* rock-salt MgSe(001) slab (Fm-3m), 8.2 Å film: r²SCAN surface energy γ 0.42 J/m^2
* Ge4Se3S, Sb substituting for S in a sheet, 1 in 4: revPBE (remark: doubtful: it includes the strain energy of another functional's geometry) substitutional energy 1.54 eV
* Al₆P₄SbAs(010) slab (Cm), 17.9 Å film: HSE06@PBE calculated smallest valence-to-conduction band gap at the same k-point 1.740 eV
* PdAu (P4/nmm), copper substitutional on palladium (CuPd), 1 in 16: PET-MAD-S 1.6 (machine-learned potential) substitutional energy -0.15 eV
* WHfS₂Te₂ (P3m1), antimony substitutional on tellurium (SbTe) (next to 3 W), 1 in 8: LDA (remark: doubtful: it includes the strain energy of another functional's geometry) substitutional energy 0.93 eV
* VSn2S6 (C2/m): PBE+D3(BJ) average layer spacing d_avg 5.582 Å
* InGaS3 (R3c), Pb substituting for Ga, 1 in 8: PET-OMat-S+D3(BJ) (machine-learned potential) substitutional energy 1.23 eV
* zinc-blende AlAs (F-43m): PET-MAD-S 1.6 (machine-learned potential) atomic volume 22.9 Å^3/atom [lab value: volume 22.67 Å³/atom (diffraction)]
* ZrTa₃C₄(010) slab (P2₁/m), 6.4 Å film: r²SCAN DOS near EF (about ±0.2 eV) 0.416 states/eV per atom
* AgAl₃(010) slab (C2/m), 8.9 Å film: SevenNet-0 (machine-learned potential) surface energy γ 0.61 J/m^2
* PbTiO₃ (P4mm), neutral vacancy on the lead sublattice (VPb), 30-atom cell, from the pure elements: PET-OMAD-S+D3(BJ) (machine-learned potential) formation enthalpy 4.72 eV
* SnSiO₄ (Cmmm), neutral vacancy on the silicon sublattice (VSi), 24-atom cell: r²SCAN mean outward displacement of first-shell atoms from the defect site 0.210 Å, greatest distance moved by any host atom 0.355 Å